First-principles data

SevenNet-0 (machine-learned potential) predicts that RuCoPtCu (space group No. 99) has a formation enthalpy of 0.06 eV per atom.

PBE gives In7P5As2 (space group No. 5) (C2 site ordering, fraction of unlike pairs = 48%) (remark: doubtful: it includes the strain energy of another functional's geometry) a formation enthalpy of -0.25 eV per atom.

PBEsol predicts that SnSi3C2Ge2 (space group No. 25) has a formation enthalpy of 0.37 eV per atom.

r2SCAN+rVV10 predicts that In2Ga3Sb5 (space group No. 160) (remark: doubtful: it includes the strain energy of another functional's geometry) has a formation enthalpy of -0.18 eV per atom.

PBEsol predicts that VSn2 (space group No. 180) has a formation enthalpy of 0.07 eV per atom.

r2SCAN+rVV10 predicts that Pb4Al2TaNbO12 (space group No. 139) has a formation enthalpy of -2.45 eV per atom.

LDA predicts that LiPtInGa (space group No. 216) has a formation enthalpy of -0.58 eV per atom.

PET-MAD-S 1.6 (machine-learned potential) gives chalcopyrite silver indium selenide (space group No. 122) a formation enthalpy of -0.53 eV per atom. In the lab, it shows a formation enthalpy of -241.8 kJ/mol.

PBEsol predicts that HfAl (space group P-6m2) has a formation enthalpy of -0.25 eV per atom. In the lab, HfAl (Cmcm) shows a formation enthalpy of -79.79 kJ/mol (direct synthesis calorimetry).

PBE predicts that CaPbF4 (space group R-3m) (remark: doubtful: it includes the strain energy of another functional's geometry) has a formation enthalpy of -3.13 eV per atom.

r²SCAN predicts that Nb3W3Co6Ag (space group Cm) (remark: doubtful: it includes the strain energy of another functional's geometry) has a formation enthalpy of 0.18 eV per atom.

PW91 predicts that Ta3NbO8 (space group P2/m) (remark: doubtful: it includes the strain energy of another functional's geometry) has a formation enthalpy of -2.63 eV per atom.

PBE+U gives Li3Ni4NbO8 (space group No. 12) a formation enthalpy of -1.93 eV per atom.

PBEsol predicts that LaTiO3 (space group P3m1) has a formation enthalpy of -2.95 eV per atom.

PET-MAD-S 1.6 (machine-learned potential) predicts that lithium bismuthide (space group No. 194) has a formation enthalpy of -0.53 eV per atom. Measurements on Li3Bi (Fm-3m) find a formation enthalpy of -230 kJ/mol, or -0.596 eV/atom.

r²SCAN predicts that MgHg2N2 (space group P-3m1) (remark: doubtful: it includes the strain energy of another functional's geometry) has a formation enthalpy of 0.55 eV per atom.